When orthorhombic ordered Si₀.₅Ge₀.₅ (space group #51) ((001) plane strained biaxially by -1.5%, remaining dimensions unchanged) is calculated with DFT-HSE06, the calculated smallest direct gap is 1.196 eV.
We ran DFT-PBEsol on In (space group I4/mmm) (+1% uniaxial strain along [100]) and found that its electron-phonon coupling constant λ is 0.929 and its electrons' mean free path at 300 K is 9.436 nm. When unstrained In (I4/mmm) is measured, the electron–phonon coupling constant is 0.805 (inversion of superconducting tunnelling spectra).
When TaIr2Al (space group P4/mmm) is calculated with MACE-MPA-0 (machine-learned potential), the lowest optical phonon at the zone centre (negative if imaginary) is 76.14 cm⁻¹.
When rock-salt barium sulphide (at a pressure of 1.5 GPa) is calculated with revTPSS, the volume is 31.9 Å³ per atom. Experimentally, BaS (Fm-3m) at ambient pressure has a volume of 32.58 Å³/atom (diffraction).
We ran DFT-PBEsol on tetragonal ordered Mg₀.₅Cd₀.₅Te (space group #115) and found that its lattice constant a is 4.570 Å, its lattice constant c is 6.429 Å, its density is 4.846 g/cm³ and its mean distance to the nearest neighbour is 2.789 Å.
We ran WC on rhombohedral TiMoC (space group #160) and found that its calculated band gap is 0.00 eV.
We ran DFT-r2SCAN on 3C-carborundum and found that its lattice constant a is 4.355 Å, its density is 3.224 g/cm³, its mean distance to the nearest neighbour is 1.886 Å and its shortest distance from Si to another atom is 1.886 Å. Experiment gives it a = 4.358 Å (β) and a density of 3.22 g/cm³ (β, face-centered cubic, X-ray density).
When orthorhombic ordered W₀.₅Mo₀.₅C (space group #44) is calculated with DFT-PBE, the volume is 10.4 Å³ per atom.
When wurtzite zinc(II) sulfide (space group #186) (under biaxial strain of +3% in the (0001) plane) is calculated with DFT-HSE06, the calculated band gap is 3.32 eV. Experiment gives unstrained ZnS (2H, P63mc) a band gap of 3.91 eV (2 K, gap at Gamma).
When orthorhombic Sr₂Sn (space group #62) is calculated with PBE0@PBE, the calculated smallest direct gap is 0.902 eV.
When trigonal MgBe₂N₂ (space group #164) (+0.5% uniaxial strain parallel to [0001]) is calculated with PET-MAD-S 1.6 (machine-learned potential), the mean lattice thermal conductivity at 300 K is 35.52 W/(m K), the lattice thermal conductivity across the c axis at 300 K is 40.64 W/(m K), the lattice thermal conductivity along the c axis at 300 K is 25.29 W/(m K) and the mean lattice thermal conductivity at 300 K with a single isotope of each element is 37.28 W/(m K).
When RbLuS2 (space group R-3m) is calculated with PET-OMAD-S (machine-learned potential), the volume is 25.4 Å³ per atom. In the lab, it shows a volume of 26.25 Å³/atom (293 K, diffraction).
We ran PET-OMAD-S (machine-learned potential) on α-LiAlO2 (space group R-3m) and found that its shear modulus (Hill average) is 96.80 GPa, its Young's modulus (Hill average) is 236.0 GPa, its elastic constant C11 is 410.3 GPa, its elastic constant C12 is 82.21 GPa, its elastic constant C13 is 24.75 GPa and its elastic constant C33 is 237.4 GPa.
When matlockite (PbFCl) (space group P4/nmm) is calculated with DFT-PBE, the mean electron effective mass is 0.44 electron masses.
We ran PBE+D3(BJ) on hexagonal InGaO₃ (+1.6% uniaxial strain parallel to [0001]) and found that its volume is 12.0 Å³ per atom. As measured, unstrained InGaO3 (P63/mmc) has a volume of 11.42 Å³/atom (diffraction).
When monoclinic ordered Ta₀.₅Nb₀.₅Mo (space group #10) is calculated with optB88-vdW, the density of states within about 0.2 eV of the Fermi level is 0.668 states/eV per atom and the mean Fermi velocity is 6.054 10⁵ m/s.
When cubic NaZnN (space group #216) is calculated with DFT-PBEsol (remark: doubtful: the cell is unstable against strain in DFT), the elastic constant C11 is 226.8 GPa, the elastic constant C12 is 24.56 GPa and the elastic constant C44 is -28.45 GPa.
When Ti₂AlN MAX phase is calculated with DFT-PBEsol, the lattice constant a is 2.965 Å, the lattice constant c is 13.53 Å, the density is 4.408 g/cm³, the mean distance to the nearest neighbour is 2.250 Å, the shortest distance from Al to its first shell of neighbours is 2.814 Å and the longest distance from Al to its first shell of neighbours is 2.965 Å. Experiment gives it a = 2.99, c = 13.61 Å and a density of 4.3 g/cm³ (hexagonal H phase, calculated from lattice parameters).
When VZrTi2N4 (space group P4/mmm) is calculated with TPSS (remark: doubtful: it includes the strain energy of another functional's geometry), the formation energy is -1.55 eV per atom.
We ran DFT (LDA) on NaMgAs (space group P4/nmm) and found that its volume is 21.8 Å³ per atom. Experimentally, it has a volume of 23.18 Å³/atom (diffraction).
When cubic HfNiSi (space group #216) is calculated with SCAN, the mean electron effective mass is 0.64 electron masses.
When VNbCB (space group R3m) is calculated with DFT-PBEsol, the formation energy is -0.52 eV per atom.
When hexagonal ordered MoAs₀.₅Sb₀.₅ (space group #187) is calculated with DFT-r2SCAN, the elastic constant C13 is 139.1 GPa, the elastic constant C33 is 355.1 GPa, the elastic constant C44 is 142.4 GPa, the Poisson's ratio (Hill average) is 0.261, the longitudinal speed of sound in a polycrystal is 5.774 km/s and the transverse speed of sound in a polycrystal is 3.283 km/s.
When ZrTi3N4 (space group Pm-3m) is calculated with DFT-PBEsol, the longitudinal speed of sound in a polycrystal is 9.412 km/s, the transverse speed of sound in a polycrystal is 5.551 km/s and the elastic Debye temperature is 848.6 K.
We ran DFT-PBE on L10 NiCu (space group #123) (remark: doubtful) and found that its density of states within about 0.2 eV of the Fermi level is 1.213 states/eV per atom.
When hexagonal-diamond germanium (at a pressure of 6 GPa) is calculated with PET-OMAD-S (machine-learned potential), the bulk modulus is 90 GPa. As measured, Ge (diamond, Fd-3m) at ambient pressure has a bulk modulus of 75 GPa (300 K).
We ran DFT-PBEsol on tetragonal Sr₂ZnN₂ (space group #139) (at a pressure of 5 GPa) and found that its change in volume is -5.915 %.
When antifluorite dimagnesium germanide is calculated with GW (G0W0@PBE), the calculated band gap is 0.51 eV. In the lab, Mg2Ge (Fm-3m) shows a band gap of 0.53 eV (300 K, indirect).
When cubic YGaPb (space group #216) is calculated with DFT (LDA), the lowest optical phonon at the zone centre (negative if imaginary) is 105.1 cm⁻¹.
When rhombohedral Nb₂Mo₃ (space group #166) is calculated with DFT-r2SCAN, the density of states within about 0.2 eV of the Fermi level is 0.528 states/eV per atom, the shear modulus (Hill average) is 88.52 GPa, the Young's modulus (Hill average) is 235.6 GPa, the elastic constant C11 is 348.8 GPa, the elastic constant C12 is 162.9 GPa and the elastic constant C13 is 189.9 GPa.
We ran DFT-r2SCAN on tetragonal B₂NP (space group #115) (under biaxial strain of -0.5% in the (001) plane) and found that its mean electron effective mass is 0.32 electron masses.
We ran rSCAN on tetragonal B₂PSb (space group #115) (at a pressure of 4 GPa) and found that its volume is 14.1 Å³ per atom.